## LiCu2Mn6Te9 [Imm2]
r²SCAN results
ΔHf: -0.46 eV atom⁻¹

## ZnSi3As2 [P-3m1]
r2SCAN+rVV10 results
ΔHf: -0.03 eV atom⁻¹

## Pb3Cu8ZnO8 [C2]
r2SCAN+U results
ΔHf: -0.87 eV atom⁻¹

## Ba2SrC6F5 [P3m1]
r²SCAN results
ΔHf: -2.23 eV atom⁻¹

## FeBe4Al [F-43m]
GGA-PBEsol results
ΔHf: -0.24 eV atom⁻¹

## Pt2HfO6 [P-31m]
r2SCAN+U results
ΔHf: -1.71 eV atom⁻¹

## As2TeSe2 [C2/m]
r2SCAN+rVV10 results
ΔHf: -0.09 eV atom⁻¹

## Be2ZrO4 [Pba2]
r²SCAN results
ΔHf: -3.14 eV atom⁻¹

## Li3GaH [Pm-3m]
r²SCAN results
ΔHf: -0.24 eV atom⁻¹

## Ti4NbO5 [C2/m]
r²SCAN results
ΔHf: -2.64 eV atom⁻¹

## Tl2HgSiSe4 [I-42m]
r2SCAN+rVV10 results
ΔHf: -0.47 eV atom⁻¹

## PdHfO4 [Cmmm]
r²SCAN results
ΔHf: -2.05 eV atom⁻¹

## AgZnAuSiTe4 [I-4]
r²SCAN results
ΔHf: -0.19 eV atom⁻¹

## vanadium pentoxide [P4/n]
HSE results
ΔHf: -2.36 eV atom⁻¹
expt.: V2O5 (Pmmn): formation enthalpy = -370.6 kcal/mol (298.15 K)

## wurtzite MgSe [P63mc]
r2SCAN+rVV10 results
ΔHf: -1.45 eV atom⁻¹
expt.: MgSe (Fm-3m): formation enthalpy = -293 kJ/mol (powder, tabulated experimental enthalpy)

## InPaO4 [P4/mmm]
HSE results
ΔHf: -2.80 eV atom⁻¹